At the r2SCAN level, LaVO4 (P6_422) shows a volume of 17.9 Å³ per atom. When LaVO4 (P21/c) is measured, the volume is 13.91 Å³/atom (diffraction).

According to r²SCAN+rVV10, FeCrS3 (Pnma) has a theoretical least direct gap of 0.76 eV.

According to HSE06, Ba5SnBr6 (C2/m) has a theoretical band gap of 0.73 eV.

According to r2SCAN, Sc4Hf3Os5 (P3m1) has a formation energy of -0.55 eV per atom.

According to r²SCAN+U+rVV10, MnC2O4 (P2_1/c) has a net magnetic moment of 0.00 μB per atom.

At the HSE06 level, NiMnS2 (P-3m1) shows a density of 4.62 g/cm³.

According to HSE06, NaMnF4 (C2/m) has a volume of 13.3 Å³ per atom. As measured, NaMnF4 (P21/c) has a volume of 12.78 Å³/atom (diffraction).

At the r2SCAN level, La4Co4O11 (Pm) shows a largest altermagnetic splitting of 0.10 eV, a mean altermagnetic splitting of 0.011 eV and a lead of the best altermagnetic order over the best other of 10.2 meV per magnetic atom.

According to r2SCAN, LaIr2As2 (P4/nmm) has a bulk modulus of 164 GPa.

According to PBE, NaPd3 (Pm-3m) has a density of 8.78 g/cm³, an energy above competing phases of 126 meV/atom, a cohesive energy of 3.06 eV/atom and a states at Fermi level of 1.25 per eV per atom.

According to HSE06, AgAuF6 (R-3) has a theoretical least direct gap of 1.73 eV.

According to PBE, RbAlO2 (P41212) has a volume of 16.2 Å³ per atom. Measurements on RbAlO2 (Fd-3m) find a volume of 15.47 Å³/atom (diffraction).

According to HSEsol, stannite Cu2MgSnSe4 has a net magnetic moment of 0.00 μB per atom.

According to r2SCAN, Cu5Pd2O8 (Immm) has a volume of 12.7 Å³ per atom.

According to r2SCAN, LiYSF2 (Amm2) has a volume of 14.0 Å³ per atom.

At the PBE0 level, ordered Cs0.5Rb0.25Li0.25Sn (Cmcm) shows a band gap by PBE0 of 2.03 eV.

According to r2SCAN, Cs2Zn3N2S (P-1) has a formation energy of -0.40 eV per atom.

At the r²SCAN+rVV10 level, ordered Ac2Te2.5Se0.5 (P2_1/m) shows a formation energy of -1.97 eV per atom.

At the r²SCAN+rVV10 level, CsHSO4 (P2_1) shows a volume of 15.7 Å³ per atom. Experimentally, CsHSO4 (P21/c) has a volume of 16.31 Å³/atom (diffraction).

According to r²SCAN+U+rVV10, MnBrCl (Pmn2_1) has a largest atomic moment of 4.49 μB, a magnetisation of 0.00 T and a lead of parallel spins over the best other order of -29.5 meV per magnetic atom.

At the r²SCAN+U level, Cs2PbMnF6 (R-3m) shows a theoretical band gap of 4.01 eV.

At the an optimally tuned hybrid (PBE-based, with a spin-orbit correction) level, ordered MgTe0.2Se0.6S0.2 (P1) shows a theoretical excess of the least direct gap over the band gap, by the optimally tuned hybrid of 0.00 eV.

According to r²SCAN+rVV10, (C2H8N)2(Br2)Br2 (C2/m) has a density of 2.25 g/cm³, an energy above competing phases of 80 meV/atom and a cohesive energy of 3.53 eV/atom.

According to r²SCAN+rVV10, K2IrCl6 (Fm-3m) has a largest atomic moment of 0.52 μB, a magnetisation of 0.05 T and a lead of parallel spins over the best other order of 23 meV per magnetic atom. As measured, K2IrCl6 (Fm-3m) has an ordered moment of 0.8 μB (for Ir).

At the r2SCAN level, EuTiN2 (R-3m) shows a net magnetic moment of 0.00 μB per atom.

According to r2SCAN, Fe3Rh5 (Im-3m) has a largest atomic moment of 3.48 μB, a magnetisation of 1.62 T, a size of the spin polarisation at Fermi level of 64 % and a lead of parallel spins over the best other order of 41 meV per magnetic atom.

According to r2SCAN, Ce3Y4O12 (P1) has a net magnetic moment of 0.00 μB per atom.

At the r2SCAN level, the YZrRh2(211) surface (Fm-3m) shows a work function of 3.32 eV.

At the HSE06 level, KAl(SO4)2 (P-3) shows a theoretical least direct gap of 8.26 eV.

At the r2SCAN level, CrS (P4_2/mmc) shows a net magnetic moment of 0.00 μB per atom.

At the r2SCAN level, Li3CaF5 (Cmcm) shows a shear modulus of 42 GPa and a Young's modulus of 104 GPa.

At the diffusion Monte Carlo on cohesion (with LDA's fixed nodes) level, ZrO2 (P4_2/nmc) shows a cohesive energy by diffusion Monte Carlo of 7.74 eV per atom. As measured, ZrO2 (phase not stated) has a cohesive energy of 7.7 eV per atom (heat of atomization, solid oxide).